Calculated properties

HSE run on orthorhombic lithium zinc vanadate (LiZnVO₄) (space group Cmcm) finished: calculated E_gap = 4.6 eV
GGA-PBE run on In (space group I4/mmm) finished: magnetization M = 0.0 Bohr magnetons per atom
r²SCAN run on ThBe2 (space group P6/mmm), (11-20) surface finished: E_surf = 1.7 J/m²
VASP (mBJ) run on 0.95 µm layer of doped (1 × 10¹⁵/cm³) Al₃GaSb₄ finished: reverse breakdown voltage VBR = 27.7 V, electron drift velocity at the onset of breakdown = 0.471 10⁷ cm/s, field giving 10⁴ impact ionizations per hole per centimeter = 0.307 MV/cm
GGA-PBE run on Cu/Cu(100) at +2% strain, 635 K and 100 ML/s finished: terrace diffusion barrier = 0.589 eV, activation energy for step descent = 0.601 eV
r2SCAN+rVV10 run on Cs2KBiCl6 (space group P21/c) finished: V/N = 35 Å3/atom
r²SCAN run on beta-brass (CuZn) finished: crystal density = 8.61 g/cm^3, energy above the lowest-energy combination of other phases = 2 meV atom⁻¹, E_coh per atom = 2.79 eV/atom, Fermi-level density of states = 0.23 per eV per atom [observed: density = 8.32 g/cm³ (zhanghengite, calculated from X-ray cell)]
r²SCAN run on orthorhombic LuAP (LuAlO₃) (space group Pnma) finished: crystal density = 8.37 g/cm^3, energy above the lowest-energy combination of other phases = 8 meV atom⁻¹, E_coh per atom = 6.90 eV/atom [observed: density = 8.3 g/cm³ (perovskite, single crystal, Ce-activated)]
rev-vdW-DF2 run on tetragonal Te₃I (space group P4/nmm) finished: V/N = 35 Å3/atom
r²SCAN run on La4Rh8P9 (space group Cmcm) finished: V/N = 17 Å3/atom [observed: volume = 16.94 Å³/atom (293 K, diffraction)]
HSE (33% exact exchange) defect energies in mass action run on GaSb, doped with 10^20.38 cm⁻³ Si, grown at 700 °C with anion share 0 finished: log₁₀ of the valence-band hole concentration in cm⁻³ = 20.31, dopant supersaturation = 0.253 eV
r2SCAN+rVV10 run on Rb3YAs2 (space group Ibam) finished: V/N = 39 Å3/atom